Computed values

Q: What does mBJ give for PZT 50/50 (space group Pmm2)?
A: The calculated smallest direct gap is 2.899 eV.

Task: estimate the DFT (r2SCAN) result for PbHgSSe (space group P3m1).
Answer: calculated smallest direct gap 0.942 eV

Task: estimate the DFT-PBE result for LuBi2FeO6 (space group R3).
Answer: harmonic average of the effective mass of holes over crystal directions 2.973 m0 and max. atomic spin moment ms 3.962 μ_B

Task: estimate the DFT-PBEsol result for BaPbHf2O6 (space group P4/mmm) ((110) biaxial strain, ε∥ = +2.25%, ε⊥ = 0).
Answer: mean biaxial stress (tension positive) 8.390 GPa

Task: estimate the rev-vdW-DF2 result for GeBiSbTe4 (space group R3m) (-1% biaxial strain in the (0001) plane).
Answer: unit-cell edge length a 4.277 Å, cell parameter along the c axis 41.81 Å, theoretical density 6.872 g cm⁻³, avg. NN distance rNN 3.012 Å, shortest Bi–neighbor distance in the first coordination shell 3.082 Å and longest Bi–neighbour distance in the first coordination sphere 3.217 Å

Q: What does SevenNet-0 (machine-learned potential) give for willemite-II silicon nitride (at p = 16 GPa) (remark: without LO-TO splitting)?
A: The top zone-centre optical mode is 988 cm⁻¹.
When Si3N4 (P63/m) at ambient pressure is measured, the highest zone-centre phonon is 1047 cm⁻¹ (Raman).

Task: estimate the PBEsol0 result for wurtzite cadmium telluride (space group P6_3mc).
Answer: calculated band gap 1.78 eV
In the lab, CdTe (P63mc) shows a band gap of 1.47 eV (film, UV-Vis absorption).

Task: estimate the PBE+D3(BJ) result for BiAsPI (space group P3m1).
Answer: formation energy -0.06 eV atom⁻¹

Q: What does CHGNet 0.3.0 (machine-learned potential) give for LiMg (space group P-6m2) (under biaxial strain of -1.5% in the (10-10) plane)?
A: The lowest optical phonon frequency at Γ (imaginary shown as negative) is 129.1 cm⁻¹.

Task: estimate the DFT-PBEsol result for YInN2 (space group P4/mmm) (on the lattice of YScN2).
Answer: stiffness matrix element C44 113.1 GPa

Task: estimate the PBE0@PBE result for BiGaS3 (space group P21/m) (on the lattice of BiInS3).
Answer: calculated smallest direct gap 2.438 eV

Task: estimate the GW (G0W0@PBE) result for MgCd2Se2Te (space group P3m1).
Answer: calculated band gap 1.45 eV

Q: What does GFN1-xTB (tight binding) give for WTiSSe3 (space group P3m1) (-4.5% biaxial strain in the (0001) plane)?
A: The volume is 17.1 Å³/atom.

Q: What does DFT (r2SCAN) give for NaTi4Ni3O12 (space group Im-3)?
A: The total magnetic moment per atom is 0.25 μ_B/atom.

Task: estimate the SevenNet-l3i5 (machine-learned potential) result for Rb2TaNbO6 (space group Pmm2) (remark: without LO-TO splitting).
Answer: top zone-centre optical mode 813 cm⁻¹

Task: estimate the DFT-PBEsol result for Ba2FeVO6 (space group Pmm2).
Answer: formation energy -2.45 eV atom⁻¹

Task: estimate the PET-MAD-S 1.6+D3(BJ) (machine-learned potential) result for ordered MoS1.5Se0.5 (space group P3m1) ([11-20] axis strained uniaxially by +2.4%).
Answer: strain energy 6.093 meV/atom and uniaxial stress σ (positive in tension) 4.399 GPa

Q: What does HSE06@PBE give for Sn3PtS8 (space group R-3m) (-0.8% biaxial strain in the (0001) plane) (remark: doubtful: the step to a band edge, which was taken from another method's bands, may not hold here)?
A: The calculated band gap is 1.78 eV.

Task: estimate the SCAN result for ordered Na0.5Li0.5O (space group P6_3/mmc).
Answer: calculated band gap 2.81 eV

Task: estimate the DFT-PBE result for CoFeN2 (space group P-4m2) (+1.6% biaxial strain in the (001) plane).
Answer: volume 9.6 Å³/atom

Task: estimate the DFT-PBE result for an isolated sheet of PbPS3 (ε_biax = +1% in plane).
Answer: CBM depth below vacuum 4.16 eV

Task: estimate the PET-MAD-S 1.6 (machine-learned potential) result for ordered Ge0.75Si0.25 (space group P-4m2) (under biaxial strain of -2% in the (100) plane).
Answer: volume 21.5 Å³/atom

Q: What does DFT-PBE give for NiSnNb2O8 (space group C2/m) (under biaxial strain of -1% in the (001) plane)?
A: The total magnetic moment per atom is 0.17 μ_B/atom.

Q: What does PBE+U give for LaCr7O12 (space group C2/m)?
A: The unit-cell edge length a is 10.54 Å, the b is 7.526 Å, the cell parameter along the c axis is 7.515 Å and the β (conventional cell) is 134.3 deg.